Task: estimate the r2SCAN result for Ni₆AlSn [No. 123] (remark: the magnetic order is undecided).
Answer: maximum local moment m_max 0.51 Bohr magnetons, magnetisation μ_0M 0.00 T, abs(P(E_F)) 0.00 % and energy by which FM order is favored over the best competing order -2 meV per magnetic atom

Task: estimate the r2SCAN result for BaCo₅P₃ [No. 63] (remark: the magnetic order is undecided).
Answer: maximum local moment m_max 1.07 Bohr magnetons, magnetisation μ_0M 0.28 T, abs(P(E_F)) 30 % and energy by which FM order is favored over the best competing order 2 meV per magnetic atom

Q: What does r2SCAN give for Ti₃CuGa₂ [No. 65]?
A: The maximum local moment m_max is 0.80 Bohr magnetons, the magnetisation μ_0M is 0.00 T, the abs(P(E_F)) is 0.00 % and the energy by which FM order is favored over the best competing order is -6 meV per magnetic atom.

Task: estimate the r2SCAN result for Ba₃PdIn₂ [No. 62].
Answer: maximum local moment m_max 0.11 Bohr magnetons, magnetisation μ_0M 0.00 T and abs(P(E_F)) 0.00 %

Q: What does r2SCAN give for Mn₃Pt₇ [No. 12]?
A: The maximum local moment m_max is 4.11 Bohr magnetons, the magnetisation μ_0M is 0.00 T, the abs(P(E_F)) is 0.00 % and the energy by which FM order is favored over the best competing order is -68 meV per magnetic atom.

Task: estimate the PBE0 result for SmCrTeO6 [P-31c] (remark: 4f moments left out).
Answer: maximum local moment m_max 2.44 Bohr magnetons, magnetisation μ_0M 0.00 T and energy by which FM order is favored over the best competing order -4 meV per magnetic atom

Q: What does r2SCAN give for Mn₃InC [No. 221] (remark: the magnetic order is undecided)?
A: The maximum local moment m_max is 3.19 Bohr magnetons, the magnetisation μ_0M is 0.00 T, the abs(P(E_F)) is 0.00 % and the energy by which FM order is favored over the best competing order is -1 meV per magnetic atom.

Task: estimate the r2SCAN+U result for BaSr₂Y₂Cu₂PtO₁₀ [No. 8].
Answer: maximum local moment m_max 0.64 Bohr magnetons, magnetisation μ_0M 0.00 T and energy by which FM order is favored over the best competing order -3 meV per magnetic atom

Q: What does r2SCAN give for BaSrEuBiO₆ [No. 2]?
A: The maximum local moment m_max is 5.92 Bohr magnetons, the magnetisation μ_0M is 0.44 T and the energy by which FM order is favored over the best competing order is 3 meV per magnetic atom.

Experiment gives Pd2MnAl (cubic, Pm-3m) an ordered moment of 4.4 μB (for Mn, 4.2 K).
Q: What does r2SCAN give for Heusler Pd₂MnAl [No. 225] (remark: the magnetic order is undecided)?
A: The maximum local moment m_max is 4.07 Bohr magnetons, the magnetisation μ_0M is 0.88 T, the abs(P(E_F)) is 19 % and the energy by which FM order is favored over the best competing order is 0.0 meV per magnetic atom.

Task: estimate the r2SCAN result for Ta3MnB3 [Cmcm].
Answer: maximum local moment m_max 1.80 Bohr magnetons, magnetisation μ_0M 0.26 T, abs(P(E_F)) 1 % and energy by which FM order is favored over the best competing order 4 meV per magnetic atom

Task: estimate the r2SCAN+U+rVV10 result for LiVHP₃O₁₀ [No. 29] (remark: the magnetic order is undecided).
Answer: maximum local moment m_max 1.54 Bohr magnetons, magnetisation μ_0M 0.11 T and energy by which FM order is favored over the best competing order 0.0 meV per magnetic atom

Task: estimate the r2SCAN result for YFe₂Al [No. 166].
Answer: maximum local moment m_max 2.50 Bohr magnetons, magnetisation μ_0M 0.00 T, abs(P(E_F)) 0.00 % and energy by which FM order is favored over the best competing order -32 meV per magnetic atom

Experiment gives CoNi (alloy, Fm-3m) a saturation moment per atom of 1.235 μB (magnetic induction). Experiment gives CoNi (Fm-3m) an ordered moment of 1.8 μB (for Co, neutron diffraction).
Task: estimate the r2SCAN result for CoNi [No. 187].
Answer: maximum local moment m_max 1.98 Bohr magnetons, magnetisation μ_0M 1.41 T, abs(P(E_F)) 71 % and energy by which FM order is favored over the best competing order 110 meV per magnetic atom

Q: What does r2SCAN give for Fe₂Co₃Al [No. 164]?
A: The maximum local moment m_max is 3.00 Bohr magnetons, the magnetisation μ_0M is 1.70 T, the abs(P(E_F)) is 100 % and the energy by which FM order is favored over the best competing order is 141 meV per magnetic atom.

Q: What does r2SCAN give for Ag₆SiF₁₂ [No. 2]?
A: The maximum local moment m_max is 0.43 Bohr magnetons, the magnetisation μ_0M is 0.00 T and the energy by which FM order is favored over the best competing order is -60 meV per magnetic atom.

Task: estimate the r2SCAN result for ScNi₅P₂ [No. 71] (remark: the magnetic order is undecided).
Answer: maximum local moment m_max 0.30 Bohr magnetons, magnetisation μ_0M 0.12 T, abs(P(E_F)) 22 % and energy by which FM order is favored over the best competing order 2 meV per magnetic atom

Q: What does r2SCAN give for Fe₃Rh₄Ge [No. 123] (remark: the magnetic order is undecided)?
A: The maximum local moment m_max is 3.47 Bohr magnetons, the magnetisation μ_0M is 0.43 T, the abs(P(E_F)) is 37 % and the energy by which FM order is favored over the best competing order is -1 meV per magnetic atom.

In the lab, LaFe4As12 (Im-3) shows a saturation moment per atom of 0.0071 μB (filled skutterudite, polycrystal).
Q: What does r2SCAN give for filled skutterudite LaFe4As12 [Im-3]?
A: The maximum local moment m_max is 0.37 Bohr magnetons, the magnetisation μ_0M is 0.04 T, the abs(P(E_F)) is 97 % and the energy by which FM order is favored over the best competing order is 4 meV per magnetic atom.

Task: estimate the PBEsol result for MnIr₄ [No. 87].
Answer: maximum local moment m_max 2.41 Bohr magnetons, magnetisation μ_0M 0.00 T, abs(P(E_F)) 0.00 % and energy by which FM order is favored over the best competing order -103 meV per magnetic atom

Task: estimate the r2SCAN+rVV10 result for NaTi₄Te₈ [No. 166] (remark: the magnetic order is undecided).
Answer: maximum local moment m_max 0.41 Bohr magnetons, magnetisation μ_0M 0.04 T, abs(P(E_F)) 54 % and energy by which FM order is favored over the best competing order 0.0 meV per magnetic atom

Q: What does r2SCAN+U give for CoGa₂O₄ [No. 227]?
A: The maximum local moment m_max is 2.52 Bohr magnetons, the magnetisation μ_0M is 0.00 T and the energy by which FM order is favored over the best competing order is -9 meV per magnetic atom.

Q: What does r2SCAN give for Ce₃CoGe₃ [No. 44]?
A: The maximum local moment m_max is 1.17 Bohr magnetons, the magnetisation μ_0M is 0.20 T and the abs(P(E_F)) is 76 %.

Q: What does r2SCAN give for W₂Co₂₁B₆ [No. 225]?
A: The maximum local moment m_max is 2.12 Bohr magnetons, the magnetisation μ_0M is 1.02 T, the abs(P(E_F)) is 43 % and the energy by which FM order is favored over the best competing order is 19 meV per magnetic atom.